First-principles data

* MnTe₂Zn (Cm): PBEsol+U net magnetic moment μ 0.0 μ_B/atom
* PbSi2C3 (Imm2), +2.4% uniaxial strain along [010]: PBE0@PBE computed min. direct gap 1.906 eV
* CdI2-type Cl₂Fe, (0001) plane strained biaxially by -3%: r2SCAN net magnetic moment μ 1.3 μ_B/atom [experiment: unstrained Cl2Fe (R-3m): saturation moment per atom = 1.467 μB (single crystal, in a saturating field, 4.2 K, saturation magnetisation above the metamagnetic transition)]
* O₂Ti-II (Pbcn): PBE a-axis length 4.583 Å, length of lattice vector b 5.575 Å, cell parameter along the c axis 4.931 Å, ρ_calc 4.211 g/cc, ⟨d_NN⟩ 1.880 Å [experiment: a = 4.531, b = 5.501, c = 4.906 Å (powder, on the paper's own axes), density = 4.33 g/cm³ (columbite O2Ti-II)]
* AlNbO₆Sr₂ (P4/mmm), (100) plane strained biaxially by -3%: r2SCAN (remark: doubtful) harmonic mean of the directional hole effective masses 1.264 m₀
* GeN₈Si₄Zr (R3m): GFN1-xTB (tight binding) harmonic mean of the directional hole effective masses 1.034 m₀, VRH shear modulus G 135.9 GPa, Hill Young's modulus E_H 335.4 GPa, C11 397.5 GPa, C12 97.69 GPa
* rock-salt SnTe (Fm-3m), uniaxial [110] strain of +0.8%: LDA V/N 31 Å³/atom [experiment: unstrained SnTe (Fm-3m): volume = 31.11 Å³/atom (diffraction)]
* AgNO3 (R-3c): mBJ effective mass of electrons 4.24 m₀